Compound; Space group; Case; Functional; Remark; Electron effective mass [electron masses]; measured
tetragonal CsAuBr3 perovskite; I4/mmm; -0.8% biaxial strain in the (001) plane; revTPSS; -; 0.16; -
orthorhombic BeSiN2; Pna21; -1.5% biaxial strain in the (001) plane; r²SCAN; -; 0.47; -
SrPtH4; Immm; +2.25% shear strain between [001] and [100]; r²SCAN; -; 0.30; -
In2Ga3N5; Cm; -; r²SCAN; -; 0.10; -
GeIn2Te4; I-4; -; HSE; -; 0.55; -
C4H12CdI2N4S4; Fdd2; -; r2SCAN+D3(BJ); -; 1.97; -
LuGa2Al4P7; Imm2; at 1 GPa; r²SCAN; -; 1.92; -
C16H11ClO; P1; -; r2SCAN+D3(BJ); doubtful; 5.81; -
MgCdSn2O6; R3; -; mBJ; -; 0.35; -
Ga2ScAlO6; C2/m; -; GGA-PBEsol; -; 0.34; -
YInAl2O6; Cm; -; r²SCAN; -; 0.35; -
RbCrSe2O8; P-3; -; GGA-PBEsol; doubtful; 2.81; -
carbon; C2/m; -0.5% uniaxial strain along [100]; mBJ; -; 0.45; unstrained C (diamond, Fd-3m): electron mass = 0.386 m_e (single crystal, conductivity, time-resolved cyclotron resonance)
MgZn2Cl6; C2/m; -2.25% biaxial strain in the (001) plane, other dimensions held; vdW-DF-cx; doubtful; 0.45; -
XeC2O4F2; C2/m; -; r2SCAN+D3(BJ); -; 2.09; -
SnGeSi4N8; Pm; +1% uniaxial strain along [100], other dimensions held; r²SCAN; -; 0.43; -
brownmillerite Sr2In2O5; -; -; r²SCAN; -; 0.32; -
Ca3PClBr2; P4/mmm; on the lattice of Ca3AsClBr2; HSE; -; 0.43; -
Ge2H6O2S; Cmcm; -; LAK; -; 0.75; -
In4Ga2Se5S; P3m1; +2.4% uniaxial strain along [1-100]; HSE06+D3; -; 0.15; -
SrCuSF; P4/nmm; -1.2% uniaxial strain along [001]; GGA-PBEsol; -; 0.32; -
Ga2Al5P4As3; R3m; +1.5% biaxial strain in the (10-10) plane; r²SCAN; -; 0.36; -
Ca3HfTiO7; I4mm; at 8 GPa; r²SCAN; -; 0.67; -
cubic Ba2BiTaO6; Fm-3m; -; HSE; -; 0.70; -
C4Br4S3; P-1; -; DFT-LDA; doubtful; 1.44; -
AlBNP; C2/m; -; mBJ; -; 0.65; -
methylammonium hexafluorosilicate; C2/c; -; r2SCAN+D3(BJ); -; 1.00; -
BaRhAsO6; P-31c; -; r²SCAN; -; 2.88; -
Sc6MoO12; R-3; -; GGA-PBEsol; doubtful; 4.04; -
C4H12Cl2CoN20; P4nc; at 4 GPa; vdW-DF; doubtful; 3.41; -
carbon dioxide; Pa-3; +3% uniaxial strain along [110]; DFT-LDA; -; 1.59; -
CuAu-ordered InGaP2; P-4m2; +1.2% biaxial strain in the (001) plane; mBJ; -; 0.16; InGaP2 (alloy, F-43m): electron mass = 0.092 m_e (film, optically detected cyclotron resonance)